In2TiBr6 (I4/m); DD-r²SCANH with spin-orbit coupling; calculated band gap: 2.02 eV
CuAu-I-type platinum manganese; DFT-r2SCAN; incompressibility: 182 GPa
tetragonal Ir2 Pt2 Si4 Sr1 (P4_2mc); DFT-r2SCAN; ΔEf: -0.70 eV/atom
orthorhombic Hf1 O4 Pb2 (Aea2); DFT-HSE06; calculated band gap: 3.18 eV
Re3B (C2/m); DFT-r2SCAN; ΔEf: -0.23 eV/atom
KBaLaI6 (Fdd2); DFT-r2SCAN; net magnetization: 0.00 μB/atom
monoclinic Ca1 Hf2 O6 Yb1 (P2_1/m); DFT-r2SCAN; calculated smallest direct gap: 0.69 eV
triclinic Cl3 Li1 Mn1 (P1); DFT-r2SCAN; net magnetization: 0.50 μB/atom
tetragonal Cu4 Ti3 (I4/mmm); DFT-r2SCAN (remark: the magnetic order is undecided); largest site-resolved magnetic moment: 0.38 μB; magnetization: 0.00 T; unsigned degree of spin polarisation at EF: 0.0 %; energy by which FM order is favored over the best competing order: -2 meV per magnetic atom [measured: ordered moment = 0.17 μB (single crystal, for Ti, 5 K, single-crystal neutron diffraction)]
NiSeS (Pmn21); DFT-r2SCAN; ΔEf: -0.35 eV/atom
tetragonal Be1 F5 K3 (I4/mcm); DFT-r2SCAN; calculated band gap: 7.34 eV
orthorhombic mercuric sulfate (HgSO4) (Cmcm); r²SCANh; ΔEf: -1.13 eV/atom [measured: HgSO4 (orthorhombic, Pmn21): formation enthalpy = -1.22 eV/atom]
trigonal tantalum dioxyfluoride (TaO2F) (P3_121); r²SCAN+rVV10; net magnetization: 0.00 μB/atom
tetragonal Br1 I2 O1 Rb5 (P4mm); r²SCAN+rVV10; calculated smallest direct gap: 1.00 eV
CdMnTe2 (I-42d); r²SCAN+rVV10; largest altermagnetic splitting between spin-up and spin-down bands: 0.16 eV; stabilization energy of the best altermagnetic state over the best non-altermagnetic state: 12.1 meV per magnetic atom
hexagonal As3 Cs2 K1 Zn3 (P6_3/mcm); r²SCAN+rVV10; ρ_calc: 4.63 g/cm3; decomposition energy ΔEd (compound minus competing phases): 21 meV/atom; cohesive energy of the solid: 2.42 eV/atom